Simulation summary

With WC, we obtain for InAlSb₂ (space group Amm2) a calculated bandgap energy of 0.00 eV.
When CuBiSCl2 (Cmcm) is measured, the band gap is 1.44 eV (polycrystal, optical transmission). Calculations on CuBiSCl₂ (space group Cmcm) with LDA (VWN) yield a calculated bandgap energy of 0.58 eV.
Calculations on HgCd₂SeTe₂ (space group P3m1) (cell parameters taken from HgZn₂SeTe₂) with LDA yield a calculated bandgap energy of 0.00 eV.
Calculations on LuAuGe (space group P63mc) (-1% uniaxial strain along [0001]) with PBEsol yield a calculated bandgap energy of 0.00 eV.
Calculations on Ba₂ScNbO₆ (space group Pmm2) with GW (G0W0 from PBE) yield a calculated bandgap energy of 2.74 eV.
Calculations on ScPd3 (space group Pm-3m) (on the lattice of LaPd3) with PBEsol+SOC yield a calculated bandgap energy of 0.00 eV.
With HSE06@PBE, we obtain for InGa₂N₃ (space group P6₃mc) ((0001)-plane biaxial strain: -1.5%) a calculated bandgap energy of 1.49 eV.
Experiment gives KMgBi (P4/nmm) a band gap of 0.02 eV (single crystal, 5.2 K, scanning tunnelling spectroscopy). With GW (G0W0 from PBE), we obtain for KMgBi (space group P4/nmm) a calculated bandgap energy of 0.85 eV.
Calculations on Ga₂SeS (space group P-6m2) ((0001)-plane biaxial strain: -2.4%) with rev-vdW-DF2 yield a calculated bandgap energy of 1.51 eV.
Experiment gives MgSiO3 (enstatite, Pbca) a band gap of 8.8 eV (300 K, normal-incidence specular reflectance). With PBEsol, we obtain for akimotoite (magnesium metasilicate) (space group R-3) a calculated bandgap energy of 5.61 eV.
Calculations on Zn8S5Se3 (space group P3m1) with PBE+D3(BJ) yield a calculated bandgap energy of 1.42 eV.
Measurements on CdTe (phase not stated) find a band gap of 1.5 eV (unstressed). Calculations on cadmium(II) telluride (CdTe) (space group P6₄22) with HSE06@PBE yield a calculated bandgap energy of 0.84 eV.
With PBE, we obtain for MoCrC2 (space group P63/mmc) a calculated bandgap energy of 0.00 eV.
Calculations on EuPbHfTiO₆ (space group F-43m) with PBE yield a calculated bandgap energy of 0.00 eV.
Calculations on ZrTiGe₂Si₂ (space group P2) (+1% (001) biaxial strain, out-of-plane dimension fixed) with LDA yield a calculated bandgap energy of 0.00 eV.
With HSE06, we obtain for a free-standing 2D crystal of Hf₂S₃Se a calculated bandgap energy of 1.70 eV.
As measured, SiO2 (hexagonal, P3121) has a band gap of 8.9 eV (direct). With PBE0@PBE, we obtain for SiO2 (space group Cm) a calculated bandgap energy of 8.06 eV.
Experiment gives ScCuO2 (phase not stated) at ambient pressure an optical gap of 3.3 eV. With revPBE, we obtain for 2H-ScCuO₂ (space group P6₃/mmc) (under 3 GPa) a calculated bandgap energy of 2.45 eV.
With PW91, we obtain for a free-standing 2D crystal of AgP₂BiS₆ a calculated bandgap energy of 2.02 eV.
With PBEsol, we obtain for Pt₃ZnO₆ (space group Cmmm) (+0.5% uniaxial strain parallel to [100]) a calculated bandgap energy of 0.34 eV.
Calculations on TiSn₂S₃Se₃ (space group P3m1) with PBE+D3(BJ) yield a calculated bandgap energy of 0.20 eV.
With PBEsol, we obtain for a sheet of InGaSSe a calculated bandgap energy of 1.38 eV.
With rev-vdW-DF2, we obtain for Al2TeS (space group Fmmm) a calculated bandgap energy of 0.00 eV.
With PBEsol, we obtain for LuAlZrO₅ (space group Amm2) (under 6 GPa) a calculated bandgap energy of 3.51 eV.
Calculations on a free-standing 2D crystal of bismuth sulphide (Bi₂S₃) (in-plane ε_xx = ε_yy = +1.2%) with PBE+D3 yield a calculated bandgap energy of 0.98 eV.
In experiments on BaSe (Fm-3m) at ambient pressure, the band gap is 3.58 eV. With HSE06@PBE, we obtain for rock-salt barium monoselenide (under 2 GPa) a calculated bandgap energy of 2.61 eV.
Calculations on LuGaAl2O6 (space group R3) with LAK yield a calculated bandgap energy of 4.79 eV.
With PBE, we obtain for Zr₃TaS₈ (space group P2/m) (cell parameters taken from Zr₃TaSe₈) a calculated bandgap energy of 0.00 eV.
Calculations on Cu2InAlO4 (space group C2/m) (+4.5% shear strain between [001] and [010]) with PBEsol yield a calculated bandgap energy of 0.89 eV.
With rev-vdW-DF2, we obtain for Pb₄As₂S₅Te₂ (space group R-3m) (cell parameters taken from Pb₄Sb₂S₅Te₂) a calculated bandgap energy of 0.32 eV.
With PBE0, we obtain for Ag₂GaAlO₄ (space group P-3m1) a calculated bandgap energy of 3.22 eV.
With LDA, we obtain for InBN₂ (space group C2/m) (remark: doubtful: the gap is so narrow that the bands may be crossed or inverted) a calculated bandgap energy of 0.10 eV.